Task: estimate the MACE-MPA-0 (machine-learned potential) result for TiTaGe2 (Pmm2) (-2% biaxial strain in the (100) plane).
Answer: cell volume per atom 16.3 Å^3/atom

Task: estimate the r2SCAN meta-GGA result for beta-HgCu2I4 (I-42m) ((100) biaxial strain, ε = +2.4%).
Answer: cell length c 12.92 angstrom, volumetric mass density 5.826 g/cc, mean NN distance 2.654 angstrom, shortest I–neighbor distance in the first coordination shell 2.618 angstrom, d_max from I to its first coordination shell 2.865 angstrom and lattice strain Δd/d0 of the (100) planes -2.858 %
As measured, unstrained HgCu2I4 (I-42m) has a = 6.067, c = 12.227 Å (298 K, powder neutron diffraction). As measured, unstrained HgCu2I4 (tetragonal (red), I-42m) has a density of 6.116 g/cm³.

Task: estimate the DFT (PBE) result for Ru5Rh (Pmm2) (-1% biaxial strain in the (001) plane).
Answer: d_max from Ru to its first coordination shell 2.737 angstrom and lattice strain Δd/d0 of the (001) planes 0.636 %

Q: What does SevenNet-0+D3(BJ) (machine-learned potential) give for Al4Se3S (P3m1) (on the lattice of Ga4Se3S)?
A: The lowest optical phonon frequency at Γ (imaginary shown as negative) is 21.42 cm^-1.

Q: What does r2SCAN meta-GGA give for ordered Ba0.5Ca0.5TiO3 (P4/mmm) (P = 4 GPa)?
A: The unit-cell edge length a is 3.904 angstrom, the cell length c is 7.793 angstrom, the volumetric mass density is 5.160 g/cc, the mean NN distance is 2.093 angstrom, the shortest Ca–neighbor distance in the first coordination shell is 2.683 angstrom and the d_max from Ca to its first coordination shell is 2.761 angstrom.

Task: estimate the r2SCAN+rVV10 result for rhombohedral boron subnitride B13N2 (P = 8 GPa).
Answer: calculated band gap Eg 0.00 eV

Task: estimate the PET-MAD-S 1.6 (machine-learned potential) result for bcc Nb.
Answer: cell volume per atom 18.2 Å^3/atom
In experiments on Nb (Im-3m), the volume is 18.07 Å³/atom (diffraction).

Q: What does HSE06@PBE give for TaInSr2O6 (C2/m)?
A: The calculated band gap Eg is 5.59 eV.
As measured, TaInSr2O6 (P21/c) has a band gap of 3.84 eV (powder, diffuse reflectance).

Q: What does DFT (PBEsol) give for Ni3Pd3FeMn (Pmmm) (P = 3 GPa)?
A: The calculated band gap Eg is 0.00 eV.

Q: What does PET-OMAD-S (machine-learned potential) give for GaGe (F-43m) (remark: without LO-TO splitting)?
A: The ω_max(Γ) is 172 cm^-1.

Task: estimate the DFT (PBEsol) result for Mo3RuSi8 (Cmmm).
Answer: unit-cell edge length a 6.838 angstrom, b-axis length 14.81 angstrom, cell length c 3.537 angstrom, volumetric mass density 5.690 g/cc, mean NN distance 2.481 angstrom and shortest Si–neighbor distance in the first coordination shell 2.454 angstrom

Task: estimate the DFT (PBEsol) result for B1 AgCl (ε = +1.5% along [110], all other strain components zero) (remark: without LO-TO splitting).
Answer: ω_max(Γ) 117 cm^-1
Experimentally, unstrained AgCl (Fm-3m) has a highest zone-centre phonon of 105 cm⁻¹ (290 K, far-infrared reflection).

Task: estimate the DFT-LDA result for CsCl-type SiRu (Pm-3m).
Answer: cell volume per atom 12.2 Å^3/atom

Q: What does r2SCAN meta-GGA give for TiMoN2 (P-6) (-0.8% biaxial strain in the (0001) plane)?
A: The density of states within about 0.4 eV of the Fermi energy is 0.279 states/eV per atom, the elastic strain energy is 2.857 meV/atom and the average in-plane normal stress (+ tensile, − compressive) is -5.096 GPa.

Q: What does HSE06@PBE give for ordered KTa0.5Nb0.5O3 (R3m)?
A: The calculated band gap Eg is 3.76 eV.
Experiment gives KTa0.5Nb0.5O3 (alloy) a band gap of 3.6 eV.

Q: What does r2SCAN meta-GGA give for Mg3Cd2Zn3Te8 (Cmm2)?
A: The volumetric mass density is 4.903 g/cc, the mean NN distance is 2.724 angstrom, the unit-cell edge length a is 8.964 angstrom, the b-axis length is 8.966 angstrom, the cell length c is 12.77 angstrom and the average distance from the Te site to its 4 nearest neighbors is 2.753 angstrom.

Task: estimate the rev-vdW-DF2 result for Cr2SeTe (P4mm) (+0.8% uniaxial strain along [100]).
Answer: cell length c 6.400 angstrom, volumetric mass density 6.383 g/cc, mean NN distance 2.471 angstrom, shortest Cr–neighbor distance in the first coordination shell 2.426 angstrom, d_max from Cr to its first coordination shell 2.604 angstrom and mean transverse normal strain -0.392 %

Task: estimate the DFT (PBE) result for ZnCd2S3 (Imm2) (P = 6 GPa).
Answer: cell volume per atom 22.0 Å^3/atom

Q: What does r2SCAN meta-GGA give for Y2InAlN4 (P2/m) (remark: without LO-TO splitting)?
A: The ω_max(Γ) is 642 cm^-1.

Q: What does DFT (PBE) give for ordered Sn0.4Si0.6C (Cm) (under uniaxial strain of -1.2% in the [010] direction)?
A: The elastic strain energy is 2.014 meV/atom and the σ_uniaxial (tensile > 0) is -4.091 GPa.

Q: What does PBE+U give for Cs2RbCo2F9 (P63/mmc)?
A: The total magnetic moment per atom is 0.57 Bohr magnetons per atom.

Q: What does GFN1-xTB (tight binding) give for B2NP (P-6m2) (P = 1 GPa) (remark: doubtful: it relaxed to a cell whose proportions differ from the given one's by over 8%)?
A: The mh* (harmonic average over directions) is 0.206 m₀.

Task: estimate the DFT (PBEsol) result for CuCl (I4_1/amd).
Answer: volumetric mass density 4.067 g/cc, mean NN distance 2.125 angstrom, unit-cell edge length a 6.050 angstrom and average distance from the Cu site to its 2 nearest neighbors 2.125 angstrom
In the lab, CuCl (nantokite, F-43m) shows a density of 4.136 g/cm³ (298 K).

Task: estimate the DFT (PBE) result for ZrNb3 (P2/m).
Answer: density of states within about 0.2 eV of the Fermi energy 1.518 states/eV per atom and average Fermi velocity 3.520 10⁵ m/s

Task: estimate the SevenNet-l3i5 (machine-learned potential) result for vacancy-ordered double perovskite HfCs2Cl6.
Answer: cell volume per atom 34.5 Å^3/atom

Task: estimate the DFT (PBE) result for ordered Hf0.5Ti0.5Se2 (P2_1/m) (P21/m chemical order, 50% hetero-pairs).
Answer: heat of formation -1.09 eV per atom

Task: estimate the rev-vdW-DF2 result for a two-dimensional structure of ordered W0.5Mo0.5S2 (remark: without LO-TO splitting).
Answer: ω_max(Γ) 454 cm^-1

Q: What does DFT (PBEsol) give for wurtzite ZnSe (P6_3mc) (under uniaxial strain of +0.5% in the [0001] direction) (remark: doubtful)?
A: The static dielectric constant is 10.1.
In experiments on unstrained ZnSe (F-43m), the static permittivity is 9.1 (unclamped).

Q: What does optB88-vdW give for ordered Ge2.5Sn0.5N4 (I-4)?
A: The me* is 0.17 m₀.

Q: What does DFT (PBEsol) give for a sheet of WS2?
A: The unit-cell edge length a is 3.151 angstrom, the b-axis length is 5.663 angstrom, the mean NN distance is 2.408 angstrom and the distance between the outermost atomic planes is 3.476 angstrom.

Q: What does DFT (PBE) give for t-NbLaO4?
A: The me* is 3.54 m₀.

Q: What does DFT (PBE) give for cubic VPbO3 (Pm-3m) (P = 12 GPa) (remark: doubtful)?
A: The maximum spin magnetic moment on a single atom is 0.323 μ_B.